[MN15] H1 N1 Ti1 in #216, at the lattice parameters of ZrNH: calculated lowest direct bandgap = 2.850 eV
[HSE06] Ag1 Al3 Ti2 in #10: calculated Eg = 0.00 eV
[PET-OMAD-S (machine-learned potential)] L12 NbZn3 in Pm-3m: arithmetic mean of the Voigt and Reuss shear moduli = 70.91 GPa, Young's modulus E in the Hill approximation = 180.8 GPa, elastic stiffness coefficient c11 = 205.2 GPa, elastic stiffness coefficient c12 = 98.13 GPa, elastic stiffness coefficient c44 = 85.60 GPa, νH = 0.275
[HSE03] Sn2CuIn in P4/mmm, on the lattice of Ag2CuIn: calculated Eg = 0.00 eV
[WC] HfRuTe in F-43m: lowest zone-center optical phonon frequency (negative if imaginary) = 160.3 1/cm
[MACE-MPA-0 (machine-learned potential)] SrCuAlSi2 in I-4m2: bulk elastic modulus = 74 GPa
[r2SCAN] Ag1 In3 in #123: c-axis resistivity–mean free path product = 12.51 10⁻¹⁶ Ω m²
[HSE06] Cd2 Hg1 Te4 Zn1 in #6: E_f = -0.51 eV/atom
[r2SCAN+D3(BJ)] Br2 Cl2 In3 O4 Sc1 in #42: mean In–neighbor distance (4 nearest neighbors) = 2.192 Å
[PBEsol] H1 Li1 Te1 in #11: calculated density = 4.001 g/cc, nearest-neighbor distance averaged over all atoms = 1.949 Å, lattice constant a = 4.117 Å, lattice parameter b = 4.415 Å, length of lattice vector c = 6.292 Å, β (conventional cell) = 100.4 °
[PET-OMat-S (machine-learned potential)] Ti3MoCu2 in P4/mmm: arithmetic mean of the Voigt and Reuss shear moduli = 38.43 GPa, Young's modulus E in the Hill approximation = 105.1 GPa, elastic stiffness coefficient c11 = 182.7 GPa, elastic stiffness coefficient c12 = 122.5 GPa, elastic stiffness coefficient c13 = 107.2 GPa, elastic stiffness coefficient c33 = 159.1 GPa
[r2SCAN+SOC] CsCl-type CoSi in #221, -2.25% biaxial strain parallel to (001): magnetic moment per atom = 0.38 μ_B/atom
[PBEsol] Ti1 V4 Zr1 in #216: atomic volume = 15.1 A^3/atom
[r2SCAN] PbHg2ZnTe4 in Pmm2: lattice constant a = 4.574 Å, lattice parameter b = 9.909 Å, length of lattice vector c = 6.395 Å, calculated density = 6.784 g/cc, nearest-neighbor distance averaged over all atoms = 2.783 Å, mean Te–neighbor distance (4 nearest neighbors) = 2.886 Å
[PBEsol] Mg5 S3 Se2 in #8: electron effective mass m* = 0.22 m0
[PET-OMAD-S+D3(BJ) (machine-learned potential)] 3R-WS2 in R3m: Tr(κL)/3 at room temperature = 124.2 W/mK, κph(300 K) perpendicular to the c axis = 183.2 W/mK, lattice thermal conductivity in the c direction at room temperature = 6.329 W/mK, direction-averaged lattice contribution to the thermal conductivity at room temperature with every element isotopically pure = 165.0 W/mK; vs observed: WS2 (P63/mmc): thermal conductivity = 53 W/(m K) (bilayer), thermal conductivity = 124 W/(m K) (in the basal plane, 295 K), thermal conductivity = 1.7 W/(m K) (along c, 295 K)
[GLLB-SC] As4 Mg1 Si2 Zn1 in #82: harmonic mean of the directional hole effective masses = 0.242 m0
[r2SCAN] N6 Ta4 V1 Zr1 in #174: E_f = -1.38 eV/atom
[HSE06] Hf1 Si2 in #181: average DOS within approximately ±0.2 eV of the Fermi level = 0.287 states/eV per atom
[MS-B86bl] Ag1 Pt1 in #123, superlattice period 3 + 3: average DOS within approximately ±0.4 eV of the Fermi level = 0.795 states/eV per atom
[PBEsol+D3(BJ)] Be1 Mg1 P4 Si2 in #82: electron effective mass m* = 0.40 m0
[HSE06] Al2 As2 Ga1 Sb1 in #44, +3.6% biaxial strain parallel to (010): calculated Eg = 1.34 eV
[HLE16] Cd3 Mg1 Se2 Te2 in #38: harmonic mean of the directional hole effective masses = 0.453 m0
[PET-OMAD-S (machine-learned potential)] SnSi5 in Imm2: arithmetic mean of the Voigt and Reuss shear moduli = 39.59 GPa, Young's modulus E in the Hill approximation = 101.2 GPa, νH = 0.278, calculated Vickers hardness (empirical relation) = 5.979 GPa, longitudinal acoustic velocity (polycrystalline average) = 6.287 km s⁻¹, transverse sound velocity vt of the polycrystalline aggregate = 3.487 km s⁻¹